zinc oxide [No. 216], under uniaxial strain of +1.2% in the [001] direction | r²SCAN (remark: without LO-TO splitting) | highest optical phonon frequency at Γ: 395 cm⁻¹; vs lab value: unstrained ZnO (P63mc): highest zone-centre phonon = 551.7 cm⁻¹ (single crystal, 10 K, inelastic neutron scattering)
lithium aluminate [No. 122], at the lattice parameters of LiGaO2 | GGA-PBEsol (remark: without LO-TO splitting) | highest optical phonon frequency at Γ: 722 cm⁻¹
C54 TiGe2 [Fddd], +1% biaxial strain in the (001) plane, other dimensions held | LDA (remark: without LO-TO splitting) | highest optical phonon frequency at Γ: 316 cm⁻¹
Ga5InP3As3 [No. 156] | GGA-PBEsol (remark: without LO-TO splitting) | highest optical phonon frequency at Γ: 362 cm⁻¹
Ta5Cr [P4/mmm] | r²SCAN (remark: without LO-TO splitting) | highest optical phonon frequency at Γ: 227 cm⁻¹
Ti4Sc2C3 [No. 12], at the lattice parameters of Zr4Sc2C3 | GGA-PBEsol (remark: without LO-TO splitting) | highest optical phonon frequency at Γ: 539 cm⁻¹
BaAg2As4 [Fddd], on the lattice of BaAg2P4 | r²SCAN (remark: without LO-TO splitting) | highest optical phonon frequency at Γ: 247 cm⁻¹
Co3NbSi4 [No. 146] | GGA-PBEsol (remark: without LO-TO splitting) | highest optical phonon frequency at Γ: 440 cm⁻¹
SnCdK2S4 [No. 121], 3 GPa | r²SCAN (remark: without LO-TO splitting) | highest optical phonon frequency at Γ: 368 cm⁻¹
PbBrI [R-3m], +1% biaxial strain in the (0001) plane | PET-OMAD-S+D3(BJ) (machine-learned potential) (remark: without LO-TO splitting) | highest optical phonon frequency at Γ: 132 cm⁻¹
Zn4NbTi [No. 216] | MACE-MPA-0 (machine-learned potential) (remark: without LO-TO splitting) | highest optical phonon frequency at Γ: 297 cm⁻¹
Rb2KPdCl5F [Cm] | r²SCAN (remark: without LO-TO splitting) | highest optical phonon frequency at Γ: 454 cm⁻¹